Simulation summary

PBE+U predicts that Lu3ScV4O16 (C222) has a volume of 12.8 Å³ per atom.
r2SCAN+D3(BJ)+SOC predicts that trigonal ordered W₀.₅Mo₀.₅S₂ (P3̄m1) ((0001)-plane biaxial strain: +1%) has a calculated bandgap of 0.73 eV. Experimentally, unstrained W0.5Mo0.5S2 (alloy, P63/mmc) has a band gap of 1.4 eV (photoluminescence at ambient conditions).
r2SCANh predicts that trigonal I2 V1 (P3̄m1) has a calculated bandgap of 3.05 eV.
revPBE+D3(BJ) gives rhombohedral ordered AgCl₀.₅Br₀.₅ (R3̄m) a volume of 22.2 Å³ per atom.
HSE06@PBE gives rhombohedral Al1 O3 Y1 (R3̄c) ((0001)-plane biaxial strain: +1.5%) a calculated minimum direct band gap of 6.867 eV.
PET-OMat-S (machine-learned potential) predicts that orthorhombic As1 Mg6 Sn1 (Amm2) has a compression modulus of 37 GPa.
PBE+D4 gives trigonal Al2 Cu2 Ga1 (P3m1) (pressurized to 8 GPa) a volume of 13.6 Å³ per atom.
PBE gives NbVN2 (Pmm2) a unit-cell edge length a of 2.776 Å, a b of 2.867 Å, a c-axis lattice parameter of 4.940 Å, a volumetric mass density of 7.258 g/cm^3 and a mean nearest-neighbor separation of 2.136 Å.
rev-vdW-DF2 gives monoclinic Re1 Sn1 Te4 (P2/m) a mean distance d_avg of the 3 nearest atoms from the Te site of 2.873 Å.
PET-OMat-S (machine-learned potential) gives hexagonal Al1 In1 O3 (P6₃/mmc) (pressurized to 4.5 GPa) a volume of 11.0 Å³ per atom.
LDA predicts that monoclinic Mo1 Si8 Ta1 W2 (P2/m) has an electronic density of states near the Fermi level (within about 0.4 eV) of 0.236 states/eV per atom.
LDA gives a 2D form of Cd1 Mo1 O6 Se1 a conduction band minimum below the vacuum level of 5.59 eV.
PBEsol predicts that Ba3Ti2O7 (Fmm2) (+1% biaxial strain in the (001) plane) has a unit-cell edge length a of 5.703 Å, a b of 21.30 Å, a c-axis lattice parameter of 5.624 Å, a volumetric mass density of 6.027 g/cm^3, a mean nearest-neighbor separation of 2.133 Å and a shortest bond length from Ti to its first coordination sphere of 1.911 Å.
PBE+D3(BJ)-ATM gives rock-salt TiN (Fm-3m) a calculated bandgap of 0.00 eV. Experimentally, it has a band gap of 0 eV (rock-salt (B1), a metal, no gap).
PBEsol predicts that trigonal C1 Hf1 N1 Ti1 (P3m1) has a volume of 11.2 Å³ per atom.
PET-OMat-S (machine-learned potential) predicts that tetragonal Al3 Cu1 Ir1 Ni1 (P4mm) (remark: without LO-TO splitting) has a top zone-centre optical mode of 376 cm⁻¹.
LDA gives cubic Se4 Tl3 V1 (I4̄3m) ((001)-plane biaxial strain: -3%) a volume of 26.1 Å³ per atom.
r2SCAN predicts that orthorhombic O3 Pd1 Sr2 (Immm) ((001)-plane biaxial strain: +2.4%) (remark: without LO-TO splitting) has a top zone-centre optical mode of 560 cm⁻¹.
PBEsol predicts that Ba2Ag2PSb (P-6m2) has an elastic stiffness c44 of 28.30 GPa.
SevenNet-l3i5+D3(BJ) (machine-learned potential) gives Y3AlO6 (R3) an elastic stiffness c44 of 69.43 GPa, a VRH Poisson's ratio of 0.304, an isotropic aggregate VP of 6.767 km s⁻¹, a speed of sound (shear waves, polycrystal) of 3.589 km s⁻¹ and an elastic Debye temperature θD of 511.5 K.
PBEsol predicts that tetragonal Ge2 Nb1 O8 Sc1 (I4̄) ([001] axis strained by +2%, remaining dimensions unchanged) has a strain energy of 3.098 meV atom⁻¹ and an applied uniaxial stress (σ > 0 for tension) of 5.375 GPa.
PBEsol gives tetragonal Hf1 O6 Pb2 Ti1 (P4/mmm) (pressurized to 4.5 GPa) a calculated minimum direct band gap of 1.595 eV.
MACE-MPA-0 (machine-learned potential) predicts that tetragonal Pb1 S5 Sn4 (I4/mmm) (ε_[001] = +2%, uniaxial) has a volume of 25.9 Å³ per atom.
HSE06@PBE predicts that rock-salt CaTe (Fm3̄m) (ε_[001] = -1%, uniaxial) has a calculated minimum direct band gap of 3.524 eV.